{"compound": "beta-TaNO", "space_group": "P21/c", "method": "PBEsol", "average distance from the Ta site to its 7 nearest neighbors [Å]": 2.088}
{"compound": "ordered Sc0.5Al0.5N", "space_group": "P-6m2, No. 187", "method": "PBE+D3(BJ)-ATM+SOC", "theoretical minimum direct band gap [eV]": 1.811}
{"compound": "ordered In0.75Ga0.25S", "space_group": "Cmmm, No. 65", "method": "MACE-MPA-0 (machine-learned potential)", "minimum optical phonon frequency ω_min at the Γ point (imaginary modes negative) [cm⁻¹]": -61.58}
{"compound": "ordered Sn0.5Ge0.5Se", "system": "atomically thin sheet, in-plane ε_xx = ε_yy = +4%", "method": "revTPSS", "electron band mass [m_0]": 0.23}
{"compound": "CoNiGeSi", "space_group": "Pm, No. 6", "system": "(001)-plane biaxial strain: -1%", "method": "LDA", "V/N [Å³ per atom]": 11.9}
{"compound": "TiV3O8", "space_group": "Pmmm, No. 47", "method": "PBEsol", "density of states N(E) averaged over approximately E_F ± 0.4 eV [states/eV per atom]": 0.497, "spin polarization around the Fermi energy [%]": 80.83, "maximum spin magnetic moment on a single atom [Bohr magnetons]": 1.050}
{"compound": "wurtzite indium(III) nitride", "space_group": "P63mc, No. 186", "system": "(0001)-plane biaxial strain: -1.2%", "method": "PBE", "V/N [Å³ per atom]": 15.8, "experiment": "unstrained InN (P63mc): volume 15.39 Å³/atom (diffraction)"}
{"compound": "ordered Si0.25Ge0.75O2", "space_group": "Immm, No. 71", "method": "PBE", "lattice constant a [Å]": 5.710, "length of lattice vector b [Å]": 6.244, "c [Å]": 6.267, "mass density [g cm⁻³]": 5.559, "mean nearest-neighbour distance [Å]": 1.846, "shortest O nearest-neighbour distance [Å]": 1.797}
{"compound": "Y2NBr3", "space_group": "Ibam, No. 72", "system": "under an applied pressure of 3 GPa", "method": "PBE0@PBE", "theoretical minimum direct band gap [eV]": 5.071}
{"compound": "Sc2InAl2N5", "space_group": "R3m", "method": "LDA", "remark": "doubtful: it includes the strain energy of another functional's geometry", "formation enthalpy [eV atom⁻¹]": -1.47}
{"compound": "ordered MoS0.25Se1.75", "space_group": "Pm, No. 6", "system": "(001)-plane biaxial strain: +1.5%", "method": "PET-MAD-S 1.6+D3(BJ) (machine-learned potential)", "strain energy per atom [meV/atom]": 5.321, "average in-plane stress (tensile positive) [GPa]": 2.682}
{"compound": "ordered Ba0.5Ca0.5Hf0.5Zr0.5O3", "space_group": "I-4, No. 82", "system": "(100)-plane biaxial strain: -0.5%", "method": "MACE-MPA-0 (machine-learned potential)", "V/N [Å³ per atom]": 14.1}
{"compound": "Cd3Zn3TeS2Se3", "space_group": "P31m", "method": "PET-OMat-S (machine-learned potential)", "formation enthalpy [eV atom⁻¹]": -0.62}
{"compound": "GaAl2Sb3", "space_group": "P3m1", "method": "HSE06@PBE", "theoretical minimum direct band gap [eV]": 1.128}
{"compound": "Sr2CeWS6", "space_group": "P4/mmm, No. 123", "method": "LDA (VWN)", "remark": "doubtful", "total magnetic moment per atom [μB/atom]": 0.00}
{"compound": "TiTaCSi", "space_group": "R3m", "method": "SCAN", "remark": "doubtful: it includes the strain energy of another functional's geometry", "formation enthalpy [eV atom⁻¹]": -0.59}
{"compound": "MoSeTe", "space_group": "P-6m2, No. 187", "system": "(0001)-plane biaxial strain: -4.5%", "method": "r2SCAN+D3(BJ)", "perpendicular strain ε_⊥ along the (0001) normal [%]": 2.169}
{"compound": "Tl2MnGeTe4", "space_group": "I-42m", "system": "-1.2% biaxial strain in the (001) plane", "method": "SevenNet-0 (machine-learned potential)", "V/N [Å³ per atom]": 32.0, "experiment": "unstrained Tl2MnGeTe4 (I-42m): volume 30.70 Å³/atom (175 K, diffraction)"}
{"compound": "MoCSi", "space_group": "I4mm, No. 107", "method": "LDA", "density of states N(E) averaged over approximately E_F ± 0.2 eV [states/eV per atom]": 0.410, "mean Fermi velocity ⟨v_F⟩ [10⁵ m/s]": 4.728}
{"compound": "GaIn2BN4", "space_group": "Cm, No. 8", "method": "PET-OMat-S (machine-learned potential)", "formation enthalpy [eV atom⁻¹]": 0.00}
{"compound": "Pb2ZrSnO6", "space_group": "Fm-3m, No. 225", "method": "PBE", "remark": "doubtful: it includes the strain energy of another functional's geometry", "formation enthalpy [eV atom⁻¹]": -1.80}
{"compound": "half-Heusler TiCoAs", "space_group": "F-43m", "system": "+3% shear strain between [001] and [110]", "method": "PBEsol", "minimum optical phonon frequency ω_min at the Γ point (imaginary modes negative) [cm⁻¹]": 252.2}
{"compound": "Ni6BSi2", "space_group": "P-62m, No. 189", "system": "+1.6% strain along [0001], no Poisson relaxation", "method": "PBE", "density of states N(E) averaged over approximately E_F ± 0.2 eV [states/eV per atom]": 0.447}
{"compound": "hexagonal moly disilicide", "method": "HSE06", "theoretical bandgap energy [eV]": 0.55}